Within DFT-HSE06, B$_2$PAs (#122) is found to have a formation enthalpy of -0.31 eV atom⁻¹. 3R-niobium(IV) sulfide was studied in r2SCAN+D3(BJ), where its formation enthalpy equals -1.28 eV atom⁻¹. Measurements on NbS2 (phase not stated) find a formation enthalpy of -356 kJ/mol (298.15 K). NbCoNiAl (#215) was studied in DFT-r2SCAN (remark: doubtful), where its formation enthalpy equals -0.46 eV atom⁻¹. Ga3Al3N4P2 (P3m1) was studied in DFT (LDA) (remark: doubtful: it includes the strain energy of another functional's geometry), where its formation enthalpy equals -0.89 eV atom⁻¹. Within DFT-r2SCAN, ordered Hf$_3$Zr$_{0.5}$Ti$_{0.5}$O (#123) is found to have a formation enthalpy of -1.11 eV atom⁻¹. TiSn$_2$Se$_3$S$_3$ (#146) was studied in PET-OMat-S (machine-learned potential) (remark: doubtful: it includes the strain energy of another functional's geometry), where its formation enthalpy equals -0.57 eV atom⁻¹. Within PET-OMat-S (machine-learned potential), Ta$_8$Pb (#139) is found to have a formation enthalpy of 0.12 eV atom⁻¹. Within DFT-r2SCAN, MoNi$_7$ (#225) (remark: doubtful: it includes the strain energy of another functional's geometry) is found to have a formation enthalpy of 0.08 eV atom⁻¹. Within DFT-r2SCAN, Cr$_2$PdB$_2$ (#71) (remark: not the ground state; doubtful) is found to have a formation enthalpy of -0.01 eV atom⁻¹. Within HSE06+D3(BJ), monoclinic InSe (C2/m) (remark: doubtful: it includes the strain energy of another functional's geometry) is found to have a formation enthalpy of -0.60 eV atom⁻¹. In experiments on InSe (R3m), the formation enthalpy is -118 kJ/mol (at 298 K). Sc$_2$CoIn (#123) was studied in DFT-HSE06 (remark: doubtful: it includes the strain energy of another functional's geometry), where its formation enthalpy equals -0.55 eV atom⁻¹. ordered Mg$_{0.25}$Hg$_{0.75}$S$_{0.5}$Se$_{0.5}$ (#160) was studied in MACE-MPA-0 (machine-learned potential), where its formation enthalpy equals -0.45 eV atom⁻¹. Zr$_4$Mg (#12) was studied in SOGGA, where its formation enthalpy equals 0.06 eV atom⁻¹. CuSbSeTe (#166) was studied in PET-OMat-S+D3(BJ) (machine-learned potential), where its formation enthalpy equals -0.08 eV atom⁻¹. Within DFT-HSE06, anatase hafnium(IV) oxide (remark: doubtful: it includes the strain energy of another functional's geometry) is found to have a formation enthalpy of -3.75 eV atom⁻¹. As measured, HfO2 (monoclinic, P21/c) has a formation enthalpy of -1113 kJ/mol (298 K). Within TM, Zr$_6$GeBi$_2$ (#189) (P-62m order with 42% unlike pairs) (remark: doubtful: it includes the strain energy of another functional's geometry) is found to have a formation enthalpy of -0.51 eV atom⁻¹.